First-principles data

crystal  space group  case  theory  result  measured
Zr2V2C3  C2/m  -  r2SCAN meta-GGA  single-crystal elastic constant C44 145 GPa; single-crystal elastic constant C55 123 GPa; single-crystal elastic constant C66 175 GPa; single-crystal elastic constant C15 45.4 GPa; single-crystal elastic constant C25 -25.1 GPa; single-crystal elastic constant C35 16.1 GPa  -
Ba(ClO<sub>4</sub>)<sub>2</sub>·3H<sub>2</sub>O  No. 176  -  r2SCAN meta-GGA  volume per atom 11.0 A^3/atom  volume = 11.07 Å³/atom (diffraction)
AgAuCl<sub>4</sub>  No. 15  -  r²SCAN+rVV10  modulus of rigidity (G) 6.5 GPa; Young modulus 17.7 GPa; Poisson's coefficient ν 0.35; crystallographic density D<sub>x</sub> 5.15 g/cm3; hydrostatic bulk modulus 19.4 GPa; universal anisotropy index A^U 2.5  -
K<sub>3</sub>VO<sub>2</sub>S<sub>2</sub>  No. 14  -  r2SCAN meta-GGA  number of electrons in occupied 3p states per K atom 6.0; normalized first moment of the occupied K 3p projected density of states about the VBM -12.38 eV; number of electrons in occupied 3d states per V atom 3.3; normalized first moment of the occupied V 3d projected density of states about the VBM -2.85 eV; number of electrons in occupied 2p states per O atom 4.8; normalized first moment of the occupied O 2p projected density of states about the VBM -2.61 eV  -
Y<sub>2</sub>Rh  No. 62  -  r2SCAN meta-GGA  PDOS(E<sub>F</sub>) of yttrium 4d orbitals per eV per atom of Y 1.04; PDOS(E<sub>F</sub>) of rhodium 4d orbitals per eV per atom of Rh 0.24  -
LaNi<sub>4</sub>Cu  No. 65  -  r2SCAN meta-GGA  unscreened Drude plasma energy 3.74 eV; lowest of the three principal unscreened plasma energies 3.08 eV; lowest plasmon excitation energy 23.14 eV; quasi-static Q<sub>LSPR</sub> (−ε<sub>1</sub>/ε<sub>2</sub>) at 633 nm 0.21; solar absorptance α<sub>s</sub> (opaque) 38 %; fraction of daylight transmitted by a 10-nm-thick film 20 %  -
V<sub>2</sub>Ni<sub>4</sub>Pt<sub>3</sub>  No. 2  -  r2SCAN meta-GGA  average Bader volume of V 9.1 Å^3; average Bader volume of Ni 11.0 Å^3; average Bader volume of Pt 17.2 Å^3  -
C<sub>4</sub>H<sub>6</sub>N<sub>8</sub>S<sub>2</sub>  No. 14  -  r²SCAN+rVV10  average C Bader charge 0.61 e; average H Bader charge 0.10 e; average N Bader charge -0.43 e; average S Bader charge 0.22 e  -
RuTa3S8  Imm2  99Ru Mössbauer spectrum  r²SCAN+rVV10  Ru Mössbauer shift δ (w.r.t. Ru metal) -0.45 mm/s; e²qQ for Ru -0.21 mm/s; principal EFG component V<sub>zz</sub> at the Ru site -2.68 ×10²¹ V/m²; EFG asymmetry (Ru) 0.56  -
Li<sub>2</sub>AgBiBr<sub>6</sub>  No. 5  -  HSE06 hybrid DFT  computed direct band gap 3.63 eV; computed SOC-corrected band gap 2.75 eV; computed SOC-corrected minimum direct gap 2.82 eV  -
Ac<sub>4</sub>AuI<sub>5</sub>  No. 12  -  r²SCAN+rVV10  formation energy per atom -1.40 eV/atom  -
HfRh5Al4  P4/mmm  -  r2SCAN meta-GGA  color coordinate L* 76; CIELAB red-green coordinate a* 3; color parameter b* 5; CIELAB chroma C* 6  -
Sr2VH6  Fm-3m  -  r2SCAN meta-GGA  principal EFG component V<sub>zz</sub> at the Sr site 0.129 ×10²¹ V/m²; EFG asymmetry (Sr) 0.00; Sr quadrupolar coupling constant C<sub>Q</sub> (absolute value) 0.949 MHz; highest ν<sub>NQR</sub>(Sr) 0.158 MHz; principal EFG component V<sub>zz</sub> at the V site 0.00 ×10²¹ V/m²; principal EFG component V<sub>zz</sub> at the H site 0.44 ×10²¹ V/m²  -
cubic Cr<sub>3</sub>B<sub>7</sub>O<sub>13</sub>I boracite  -  -  HSE06 hybrid DFT  highest Cr on-site moment magnitude within atom-centered spheres 3.17 Bohr magnetons  -
Hf<sub>3</sub>FeRu<sub>4</sub>  No. 123  -  r2SCAN meta-GGA  DOS(E<sub>F</sub>) 0.25 per eV per atom  -
Ba2PdGa3Sn4  P-4m2  -  r2SCAN meta-GGA  number of electrons in occupied 5p states per Ba atom 6.0; Ba 5p-band center vs. E<sub>F</sub> (occupied states) -14.08 eV; number of electrons in occupied 4d states per Pd atom 9.5; Pd 4d-band center vs. E<sub>F</sub> (occupied states) -2.78 eV; number of electrons in occupied 4s states per Ga atom 1.3; Ga 4s-band center vs. E<sub>F</sub> (occupied states) -6.57 eV  -